Within BEEF-vdW, low-temperature GeS2 (Fdd2) is found to have a unit cell dimension a of 11.872 Å, a b-axis length of 23.039 Å and a unit-cell parameter c of 7.340 Å. Measurements on it find a = 11.66, b = 22.34, c = 6.86 Å (diffraction, on the paper's own axes).
Within r2SCAN, chalcopyrite AgGaSe2 (I-42d) is found to have a unit cell dimension a of 6.009 Å and a unit-cell parameter c of 11.006 Å. Experimentally, it has a = 5.985, c = 10.9 Å (chalcopyrite, 298 K).
Within r2SCAN+rVV10, hexagonal Pd2Ge (P-62m) is found to have a magnetic moment of 0.00 μ_B/atom.
Within revPBE+D3, layered perovskite Nb2Sr2O7 (Cmc21) is found to have an optical permittivity ε_opt of 4.65.
Within revPBE+D3, barium samarium indium telluride (Ba2SmInTe5) (Cmc21) is found to have a unit cell dimension a of 4.536 Å, a b-axis length of 19.972 Å and a unit-cell parameter c of 13.992 Å. Experiment gives Ba2SmInTe5 (Cmc21) a = 4.535, b = 20.151, c = 14.086 Å (153 K, diffraction, on the paper's own axes).
Within HSE06, TiRh (P4/mmm) (remark: in its own antiferromagnetic order) is found to have a magnetic moment of 0.00 μ_B/atom.
dolomite (CaMgC2O6) was studied in B3LYP, Reuss's bound, as under hydrostatic pressure, where its bulk modulus equals 88 GPa. Experiment gives it a bulk modulus of 94 GPa (single crystal, single-crystal X-ray compression).
Within vdW-DF2, sodium ytterbium sulfide (NaYbS2) (R-3m) is found to have a magnetic moment of 0.19 μ_B/atom. Measurements on it find a saturation moment per atom of 0.4 μB (in a saturating field, in the basal plane, high-field magnetization).
Within PBE+D3, inverse spinel Fe2NiO4 (Imma) (remark: D3 may have made this false; without LO-TO splitting) is found to have a highest optical phonon frequency at Γ of 614 cm-1. In the lab, Fe2NiO4 (alloy, Fd-3m) shows a highest zone-centre phonon of 705 cm⁻¹ (295 K, polarized Raman).
Within optB86b-vdW, cobalt boride (CoB) (Pnma) is found to have a spin moment per Co atom of 0.00 Bohr magnetons.
Within r2SCAN, BiCsGeS4 (P21/c) is found to have a ΔH_f of -0.78 eV per atom.
beta-Mo2Bi2O9 was studied in vdW-DF-cx, where its volume per atom equals 14.6 Å³/atom. Experiment gives it a volume of 14.81 Å³/atom (diffraction).
CoPt3 intermetallic (Pm-3m) was studied in RPBE, where its spin moment per Co atom equals 2.17 Bohr magnetons and its spin moment per Pt atom equals 0.12 Bohr magnetons. Experiment gives it an ordered moment of 1.64 μB (Cu3Au type, for Co, atomically ordered) and an ordered moment of 0.26 μB (L1_2 ordered, for Pt, bulk, chemically ordered, polarized neutron scattering).
Within r2SCAN, tetragonal KBH4 is found to have a ΔH_f of -0.46 eV per atom. Experimentally, KBH4 (Fm-3m) has a formation enthalpy of -227.4 kJ/mol (298 K).
RbClO3 (R3m) was studied in BLYP (remark: it relaxed far from the starting structure), where its ΔH_f equals -0.63 eV per atom. In the lab, it shows a formation enthalpy of -403 kJ/mol, or -0.835 eV per atom (at 298 K, from a table of recommended values).
Within rVV10, Rb3Sb2Br9 (P-3m1) is found to have a ΔH_f of -1.14 eV per atom.